Simulation summary

HSE06@PBE predicts that MgCaGe in F-43m (-2% (111) biaxial strain) has a calculated minimum direct energy gap of 1.673 eV.
PBE0@PBE predicts that SnZr3Ba4O12 in P4/mmm (+2% biaxial (001) strain at constant perpendicular cell length) has a calculated minimum direct energy gap of 5.113 eV.
GFN1-xTB (tight binding) gives rock-salt TiN in Fm-3m (-1.5% uniaxial strain along [001]) a wavenumber of the lowest-lying optical phonon at the Brillouin zone centre (negative if imaginary) of 270.4 cm^-1.
MACE-MPA-0 (machine-learned potential) predicts that PtRu3 in Pm-3m has a bulk elastic modulus of 322 GPa.
r²SCAN predicts that MnCr2Sr3O9 in P6_3/mmc has a largest on-site spin moment of 2.640 μB.
AM05 predicts that AuInS3 in Cc (+1.5% (001) biaxial strain) has a calculated minimum direct energy gap of 1.451 eV.
DFT-LDA predicts that ordered Cd0.5Hg0.5Te in P-4m2 has a Hill-averaged shear modulus G_H of 15.34 GPa, an E_VRH of 41.53 GPa, a single-crystal elastic constant C11 of 72.31 GPa, a single-crystal elastic constant C12 of 28.40 GPa, a single-crystal elastic constant C13 of 41.10 GPa and a single-crystal elastic constant C33 of 58.79 GPa.
PBE+D3(BJ) gives ZnMg2O3 in P-3m1 (+1% (0001) biaxial strain) a conduction-band effective mass of 0.30 m_0.
GGA-PBE gives Au4V in I4/m (-2.4% (110) biaxial strain) a V/N of 16.9 Å³ per atom.
In the lab, unstrained HfSiO4 (I41/amd) shows a highest zone-centre phonon of 1022 cm⁻¹ (powder, Raman spectroscopy). SevenNet-0+D3(BJ) (machine-learned potential) predicts that HfSiO4 in I4_1/a (using the HfGeO4 cell parameters) (remark: without LO-TO splitting) has a maximum zone-center phonon frequency (no LO-TO splitting) of 780 cm^-1.
PET-OMat-S (machine-learned potential) predicts that Nb2HfN3 in P2/m has a bulk elastic modulus of 267 GPa.
As measured, PbS (Fm-3m) has a volume of 25.98 Å³/atom (200 K, diffraction). GGA-PBEsol predicts that galena (PbS) in Fm-3m has a V/N of 25.7 Å³ per atom.